Within B3LYP, monoclinic SiGeN₂O (Cc, monoclinic) is found to have a calculated energy gap of 5.4 eV.

Within revPBE, orthorhombic NiGe is found to have a density of states N(E) averaged over approximately EF ± 0.2 eV of 0.271 states/eV per atom.

Al substituting for Zn in Be4PdZn (F-43m) (1 in 4) was studied in LDA, where its density of states N(E) averaged over approximately EF ± 0.4 eV equals 0.135 states/eV per atom.

KO3Cl phase II (R3m) was studied in LAK (remark: doubtful: it includes the strain energy of another functional's geometry), where its enthalpy of formation equals -0.9 eV per atom. Experiment gives KO3Cl (P21/m) a formation enthalpy of -397.7 kJ/mol (298.15 K, National Bureau of Standards evaluation of thermochemical measurements).

Within PBE, a (110)-oriented surface of fcc LaH₃ (5.9 Å thick) is found to have a conduction band minimum below the vacuum level of 1.6 eV.

Within PBE, cubic AlP is found to have a volume per atom of 21 Å3/atom.

Within MACE-MPA-0 (machine-learned potential), an Au_Cu center in tetragonal SrCu₂As₂ (I4/mmm, tetragonal) (1/10 substitution) is found to have a substitution energy E_sub of 0.1 eV.

A Ru_Ir center in cubic Cr₃Ir (Pm3̄n, cubic) (Ru doping level: 12.5%) was studied in r2SCAN, where its density of states N(E) averaged over approximately EF ± 0.4 eV equals 1.309 states/eV per atom.

Within PBEsol, an I_Se center in wurtzite ZnSe (1/18 substitution) is found to have a unit-cell edge length a of 4.022 angstrom, a unit-cell edge length c of 6.574 angstrom, an average nearest-neighbor distance at the 4-coordinate dopant site of 2.782 angstrom and a per-atom volume change ΔV/V0 of 3.105 %.

A (112̄0)-oriented surface of rhombohedral InGa₂Al₂As₅ (R3m, rhombohedral) (8.1 Å thick) was studied in PBEsol, where its mean nearest-neighbor separation equals 2.463 angstrom, its geometric slab thickness excluding atomic radii equals 7.147 angstrom and its shortest interatomic distance equals 2.434 angstrom.

Within HSE06@PBE, an As_Se center (site 1 of 2) in monoclinic Ge₂SSe₃ (C2, monoclinic) (As doping level: 8.33%) is found to have a calculated largest gap near EF of 1.307 eV, a calculated occupied-unoccupied gap of 1.307 eV, a total magnetic moment per cell of 1 μ_B and a largest atomic spin magnetic moment of 0.278 μ_B.

Within PBEsol, triclinic MnZnAl₄Te₈ (P1, triclinic) is found to have a largest atomic spin magnetic moment of 4.090 μ_B.

rhombohedral GeSb₂Se₂Te₂ (R3̄m, rhombohedral) was studied in r2SCAN+rVV10, where its calculated energy gap equals 0.0 eV.

Within PBE+D3(BJ), a neutral Sn_Hf center in trigonal HfSnS₄ (P3̄m1, trigonal) (24 atoms per supercell, pure elements as reference) is found to have a defect formation enthalpy ΔHf of 4.1 eV.

Within PBE, a (100)-oriented surface of tetragonal Ga₂InPAs₂ (I4̄m2, tetragonal) (6.1 Å thick) (remark: doubtful: it includes the strain energy of another functional's geometry) is found to have an E_surf of 0.6 J/m².

A neutral V_Bi center (site 3 of 3) in trigonal BiTe (P3̄m1, trigonal) (36-atom host supercell) was studied in PBE+D3(BJ), where its mean radial displacement of the defect's first coordination shell (positive outward) equals -0.381 angstrom and its maximum atomic displacement in the host lattice equals 0.393 angstrom.

A (110)-oriented surface of cubic CsRbGeF₆ (F4̄3m, cubic) (9.5 Å thick) was studied in LDA, where its valence band maximum below the vacuum level equals 8.4 eV.

A (111)-oriented surface of AuCu3-type YIn₃ (Pm3̄m, cubic) (10.5 Å thick) was studied in PBEsol, where its workfunction equals 4.1 eV.

A (010)-oriented surface of monoclinic PdNiSi₂ (P2₁/m, monoclinic) (5.1 Å thick) was studied in SevenNet-l3i5 (machine-learned potential), where its E_surf equals 1.4 J/m².

Within MACE-MPA-0 (machine-learned potential), a neutral V_N center (site 2 of 2) in orthorhombic GaAl₂N₃ (Immm, orthorhombic) (30 atoms per supercell, pure elements as reference) is found to have a defect formation enthalpy ΔHf of 3.8 eV.

A neutral V_F center in PbFCl-type BaFCl (24-atom host supercell) was studied in r2SCAN, where its mean radial displacement of the defect's first coordination shell (positive outward) equals 0.024 angstrom and its maximum atomic displacement in the host lattice equals 0.024 angstrom.

The (100) surface of AgP2 (P21/c) (11.3 Å film) was studied in PBEsol, where its E_surf equals 0.4 J/m².

A two-dimensional crystal of SbOBr was studied in LDA, where its valence band maximum below the vacuum level equals 7.0 eV.

The (110) surface of CsCl-type CsI (Pm-3m) (19.1 Å film) was studied in RPBE+D3(BJ) (remark: doubtful: it includes the strain energy of another functional's geometry), where its E_surf equals 0.5 J/m².

Within r2SCAN, a (010)-oriented surface of monoclinic TaVO₅ (P2₁/m, monoclinic) (9.3 Å thick) is found to have a calculated energy gap of 1.5 eV.

Within rVV10, trigonal Se (P3₁21, trigonal) (biaxially strained by +3% in the (0001) plane) is found to have a unit-cell edge length a of 4.355 angstrom and a unit-cell edge length c of 5.105 angstrom. In experiments on unstrained Se (trigonal (A8), P3121), a = 4.364, c = 4.959 Å.

A two-dimensional crystal of rhombohedral Bi₂SSe₂ (R3̄m, rhombohedral) (layer count 1) was studied in PBE+D3, where its conduction band minimum below the vacuum level equals 5.2 eV.

A (100)-oriented surface of Mn₂AlB₂ MAB phase (Cmmm, orthorhombic) (5.7 Å thick) was studied in PBEsol, where its mean nearest-neighbor separation equals 1.994 angstrom, its geometric slab thickness excluding atomic radii equals 4.485 angstrom and its shortest interatomic distance equals 1.731 angstrom.

Within PBE, monoclinic InGaN₂ (Cm, monoclinic) is found to have a volume per atom of 14 Å3/atom.

A (101̄0)-oriented surface of wurtzite GaN (5.5 Å thick) was studied in LDA (remark: doubtful: it includes the strain energy of another functional's geometry), where its E_surf equals 1.8 J/m².

Within MACE-MPA-0 (machine-learned potential), rhombohedral Sc₃GaO₆ (R3, rhombohedral) is found to have a volume per atom of 11 Å3/atom.

Within PBEsol, a (010)-oriented surface of orthorhombic CaF₂ (Pmc2₁, orthorhombic) (4.2 Å thick) is found to have a valence band maximum below the vacuum level of 8.4 eV. As measured, CaF2 (Fm-3m) has an ionisation energy of 11.96 eV (printed as work function, counted from valence band top).